Simulation summary

Task: estimate the r2SCAN+rVV10 result for triclinic Nb(PF₆)F₄ [P1̄].
Answer: linear pressure coefficient of Eg 24.2 meV/GPa, theoretical derivative of the band gap with respect to ln V -0.34 eV, theoretical direct band gap deformation potential ∂Eg,dir/∂ln V -0.37 eV and modulus of hydrostatic compression 14.2 GPa

Q: What does r2SCAN+rVV10 give for tetragonal Pb₃SnTe₄ [P4/mmm]?
A: The linear pressure coefficient of Eg is -55.8 meV/GPa, the theoretical derivative of the band gap with respect to ln V is 2.53 eV, the theoretical direct band gap deformation potential ∂Eg,dir/∂ln V is 2.53 eV and the modulus of hydrostatic compression is 45.4 GPa.

Q: What does r2SCAN give for monoclinic SrB₂Se₄ [Cc]?
A: The linear pressure coefficient of Eg is -55.4 meV/GPa, the theoretical derivative of the band gap with respect to ln V is 1.63 eV, the theoretical direct band gap deformation potential ∂Eg,dir/∂ln V is 1.82 eV and the modulus of hydrostatic compression is 29.5 GPa.

Task: estimate the r2SCAN+rVV10 result for NH4F [P-43m].
Answer: linear pressure coefficient of Eg 136 meV/GPa, theoretical derivative of the band gap with respect to ln V -7.74 eV, theoretical direct band gap deformation potential ∂Eg,dir/∂ln V -7.74 eV and modulus of hydrostatic compression 56.9 GPa

Q: What does r2SCAN+U give for Fe-1212 (Sr₂YCu₂FeO₇) [Ima2]?
A: The linear pressure coefficient of Eg is 1.4 meV/GPa, the theoretical derivative of the band gap with respect to ln V is -0.17 eV, the theoretical direct band gap deformation potential ∂Eg,dir/∂ln V is -1.80 eV, the fractional change in magnetic moment per fractional change in volume is 0.08 and the modulus of hydrostatic compression is 125 GPa.

Q: What does r2SCAN give for monoclinic Sr₂CuF₇ [C2/c]?
A: The linear pressure coefficient of Eg is -4.7 meV/GPa, the theoretical derivative of the band gap with respect to ln V is 0.16 eV, the theoretical direct band gap deformation potential ∂Eg,dir/∂ln V is 0.48 eV and the modulus of hydrostatic compression is 33.6 GPa.

Q: What does r2SCAN+U give for Ba4Cr2WMoO12 [R-3m]?
A: The linear pressure coefficient of Eg is -12.1 meV/GPa, the theoretical derivative of the band gap with respect to ln V is 1.96 eV, the fractional change in magnetic moment per fractional change in volume is 0.33 and the modulus of hydrostatic compression is 162 GPa.

Q: What does r2SCAN give for monoclinic SrGe(PO₄)₂ [C2/c]?
A: The linear pressure coefficient of Eg is 65.6 meV/GPa, the theoretical derivative of the band gap with respect to ln V is -4.88 eV and the modulus of hydrostatic compression is 74.4 GPa.

Q: What does r2SCAN+rVV10 give for monoclinic CsRb₂TlBr₄ [P2/m]?
A: The linear pressure coefficient of Eg is -14.6 meV/GPa, the theoretical derivative of the band gap with respect to ln V is 0.24 eV, the theoretical direct band gap deformation potential ∂Eg,dir/∂ln V is 0.16 eV and the modulus of hydrostatic compression is 16.6 GPa.

Q: What does r2SCAN give for AgInO(SO4) [C2/c]?
A: The linear pressure coefficient of Eg is 31.5 meV/GPa, the theoretical derivative of the band gap with respect to ln V is -2.07 eV, the theoretical direct band gap deformation potential ∂Eg,dir/∂ln V is -1.49 eV and the modulus of hydrostatic compression is 65.7 GPa.

Task: estimate the r2SCAN+rVV10 result for monoclinic SbPS₄ [P2₁/m].
Answer: linear pressure coefficient of Eg -127 meV/GPa, theoretical derivative of the band gap with respect to ln V 2.32 eV, theoretical direct band gap deformation potential ∂Eg,dir/∂ln V 1.91 eV and modulus of hydrostatic compression 18.3 GPa

Task: estimate the r2SCAN result for trigonal CaV₂O₆ [P3̄1m].
Answer: linear pressure coefficient of Eg 5.3 meV/GPa, theoretical derivative of the band gap with respect to ln V -0.58 eV, theoretical direct band gap deformation potential ∂Eg,dir/∂ln V -0.44 eV and modulus of hydrostatic compression 111 GPa
As measured, CaV2O6 (C2/m) has a bulk modulus of 49.1 GPa (powder, high-pressure synchrotron X-ray diffraction).